First-principles data

vdW-DF-cx run on AuLiCuPSe₄ (I4̄, no. 82), ε_[001] = +0.5%, uniaxial finished: calculated lowest direct band-gap energy E_dir = 0.504 eV
GGA-PBEsol run on Sr₆Se₃TeS₂ (C2/m, no. 12), lattice fixed to that of Ba₆Se₃TeS₂ finished: calculated lowest direct band-gap energy E_dir = 2.265 eV
evGW0@r2SCAN run on 1T-SnSe₂ finished: calculated lowest direct band-gap energy E_dir = 1.994 eV [experiment: smallest direct gap = 1.62 eV (CdI2 type, single crystal, 300 K, forbidden direct transitions, optical absorption edge)]
HSE06 hybrid DFT run on Mg3CdS4 (Cmmm) finished: calculated lowest direct band-gap energy E_dir = 2.578 eV
HSE06 hybrid DFT run on CsKPdH₂ (I4mm, no. 107), lattice fixed to that of RbKPdH₂ finished: calculated lowest direct band-gap energy E_dir = 2.061 eV
HSE06+D3(BJ) run on GaS (R3̄m, no. 166), -1.5% [0001] uniaxial strain, lateral dimensions fixed finished: calculated lowest direct band-gap energy E_dir = 2.534 eV [experiment: GaS (3-layer polytype, R-3m): band gap = 2.55 eV (film, room-temperature photoluminescence)]
HSE06 hybrid DFT run on Ba₃InN₃ (P6₃/m, no. 176) finished: calculated lowest direct band-gap energy E_dir = 1.194 eV
DFT-LDA run on ZnHfN₂ (I4₁/amd, no. 141) finished: calculated lowest direct band-gap energy E_dir = 1.475 eV
r2SCAN0+SOC run on HfSnSi2O8 (I-4m2) finished: calculated lowest direct band-gap energy E_dir = 6.284 eV
HSE06 hybrid DFT run on MgTe (F-43m), +1% uniaxial strain along [001] finished: calculated lowest direct band-gap energy E_dir = 3.227 eV [experiment: unstrained MgTe (F-43m): band gap = 3.6 eV]
HSE06 hybrid DFT run on InAl₃O₆ (R3̄, no. 148) finished: calculated lowest direct band-gap energy E_dir = 5.760 eV
HSE06 hybrid DFT run on BaVBiO₆ (P312, no. 149) finished: calculated lowest direct band-gap energy E_dir = 2.252 eV
HSE06+D3 run on 2H-WS2 (P63/mmc), +2.25% shear strain between [0001] and [1-100] finished: calculated lowest direct band-gap energy E_dir = 2.324 eV, strain-induced change in total energy = 0.342 meV/atom, τ = 0.258 GPa [experiment: WS2 (P63/mmc): smallest direct gap = 1.97 eV (roughly, as the A exciton's energy, at an unstated temperature, by spectroscopic ellipsometry, on exfoliated multilayer flakes)]
MN15 run on NaAgYInI₆ (R3, no. 146), biaxial ε_∥ = +2%, (0001) plane finished: calculated lowest direct band-gap energy E_dir = 4.698 eV
HSE06 hybrid DFT run on SiO2 (Pna21) finished: calculated lowest direct band-gap energy E_dir = 7.650 eV [experiment: SiO2 (P42/mnm): optical gap = 8.75 eV (single crystal, 290 K, optical absorption threshold)]
HSEsol run on RaAlInTe₄ (I222, no. 23), ε_[100] = -1.2%, uniaxial finished: calculated lowest direct band-gap energy E_dir = 2.180 eV